## CuVO2 (space group C2/m)
r2SCAN+U results
shear modulus μ: 48 GPa
Young's modulus: 131 GPa

## LiUVO6 (space group P21/c)
r²SCAN results
magnetic moment per atom: 0.0 μ_B/atom

## MnCuZnP2 (space group P42/nmc)
r2SCAN+rVV10 results
maximum on-site magnetic moment: 3.51 μ_B
saturation magnetic polarisation Js: 0.00 T
magnitude of the spin polarisation of the Fermi-level density of states: 0.00 %
energy of the lowest non-ferromagnetic order relative to the ferromagnetic state: -27 meV per magnetic atom

## MgSc2S4 (space group Cmc21)
HSE06 results
calculated Eg: 1.8 eV
expt.: MgSc2S4 (Fd-3m): band gap 3.0 eV (powder, 300 K, optical)

## SrV3Sb4 (space group Fmmm)
PBEsol results
shear modulus μ: 49 GPa
Young's modulus: 120 GPa

## ScVAsSe2 (space group C2/m)
r2SCAN+rVV10 results
theoretical density: 5.14 g cm⁻³
E_hull (compound itself excluded from the hull): 158 meV per atom
E_coh: 4.71 eV/atom
total DOS at the Fermi energy: 0.06 per eV per atom

## Cu8Mg3O16 (space group P-4)
r²SCAN results
remark: the magnetic order is undecided
magnetic moment per atom: 0.1 μ_B/atom

## FeNi6B3 (space group P63mc)
PBEsol results
theoretical density: 8.20 g cm⁻³
E_hull (compound itself excluded from the hull): 50 meV per atom
total DOS at the Fermi energy: 0.61 per eV per atom

## CaSn(CO3)2 (space group P21/c)
r2SCAN+rVV10 results
theoretical density: 3.51 g cm⁻³
E_hull (compound itself excluded from the hull): 79 meV per atom
E_coh: 5.78 eV/atom

## FePO4 (space group P-42c)
r2SCAN+U results
formation energy: -2.1 eV/atom
expt.: FePO4 (phase not stated): formation enthalpy -299.6 kcal/mol, or -2.165 eV/atom (298 K)

## Dy2MoO5 (space group P4/m)
r²SCAN results
formation energy: -3.3 eV/atom

## Co2O(PO4) (space group C2/c), transition: Néel
r2SCAN+U fit to orders results
mean-field Néel temperature T_N from energy mapping: 645 K
Curie-Weiss temperature from energy mapping: -456 K
magnon bandwidth W from a fit to the energies of magnetic configurations: 104 meV
spin-wave speed c from a spin model fitted to the energies of magnetic orderings: 26.7 km/s